formula; symmetry; case; observed; theory; remark; V/N [Å^3/atom]
AgCuCd; Imma; -0.75% uniaxial strain along [001]; -; PBEsol; -; 16.4
hcp Na; -; -; volume 37.81 Å³/atom (5 K, diffraction); PBEsol; doubtful; 36.3
hexagonal ScMg2Se3F; P-6m2; -; -; PBE; -; 18.7
Ba2BiTaO6; R-3; -3% biaxial strain in the (0001) plane; -; vdW-DF2; -; 16.7
monoclinic ordered NiGe0.25Si0.75; Pm; -; -; PBE; -; 12.6
MnCo3PtNi3; P-4m2; -; -; MACE-MPA-0 (machine-learned potential); -; 11.8
monoclinic RuNiGe2; P21/m; (001)-plane biaxial strain: -2.4%; -; PET-MAD-S 1.6 (machine-learned potential); -; 13.8
rhombohedral PtSO; R3m; -; -; PET-OMat-S+D3(BJ) (machine-learned potential); -; 16.6
rhombohedral Co3Fe; R-3m; -; -; CHGNet 0.3.0 (machine-learned potential); -; 10.8
monoclinic ordered Na0.5Li0.5MnS2; Pm; (001)-plane biaxial strain: -4.5%; -; PBE; -; 19.8
D022 VNi3; -; at 4.5 GPa; VNi3 (I4/mmm) at ambient pressure: volume 11.14 Å³/atom (diffraction); LDA; -; 10.3
monoclinic ordered Sn0.5Si1.5GeC; Cm; (010)-plane biaxial strain: +1%; -; GFN1-xTB (tight binding); -; 16.3
Pb4Sn2Ta2O13; Imm2; -; -; optB88-vdW; -; 14.9
rhombohedral Li2BiNbO6; R-3; (0001)-plane biaxial strain: -1%; -; PBE; -; 11.4
kagome FeSn; -; -; volume 18.15 Å³/atom (diffraction); PBEsol; not the ground state; 17.1
IrCo2PtSi4; Pm; -; -; MACE-MPA-0 (machine-learned potential); -; 13.3
trigonal ordered Ge0.75Si0.25; P3m1; -1.2% [1-100] uniaxial strain; -; Tersoff (force field); -; 21.8
trigonal Ge2InGaTe5; P3m1; at 2 GPa; -; LDA; -; 25.7
orthorhombic GeSi2O6; C222; (001)-plane biaxial strain: -3%; -; PBEsol; -; 14.3
FePt2Co; P4/mmm; -; -; PBEsol; -; 13.2
orthorhombic Hf3NbN4; Cmmm; -; -; PET-OMAD-S (machine-learned potential); -; 11.2
wurtzite ZnSe; P63mc; -; volume 22.39 Å³/atom (diffraction); PBEsol; -; 22.4
cubic perovskite PbSnO3; -; at 4 GPa; PbSnO3 (Fd-3m) at ambient pressure: volume 15.39 Å³/atom (diffraction); LDA; -; 12.7
rhombohedral Ru2Cu5Al5; R3; -; -; PBE; -; 13.6
trigonal ordered BaHf0.5Ti0.5Se3; P-3m1; -; -; MACE-MPA-0 (machine-learned potential); -; 28.2
rhombohedral SnZn4O5; R3m; -; -; PBE; -; 13.6
hexagonal ordered W0.5Mo0.5Se2; P-6m2; (0001)-plane biaxial strain: +1%; -; LDA; -; 19.7
rhombohedral ordered Cd0.5Zn0.5S; R3m; -; -; PET-OMat-S (machine-learned potential); -; 23.1
L10 FePt; -; (001)-plane biaxial strain: -0.8%; unstrained FePt (P4/mmm): volume 13.80 Å³/atom (diffraction); r²SCAN; -; 13.8
cubic ordered Cd0.25Zn0.75Se; P-43m; -; -; PBE; -; 25.2
L10 NiFe; -; (001)-plane biaxial strain: +0.5%; unstrained NiFe (P4/mmm): volume 11.49 Å³/atom (diffraction); r²SCAN; -; 11.2
low cristobalite (SiO2); -; -; volume 14.27 Å³/atom (diffraction); WC; -; 14.9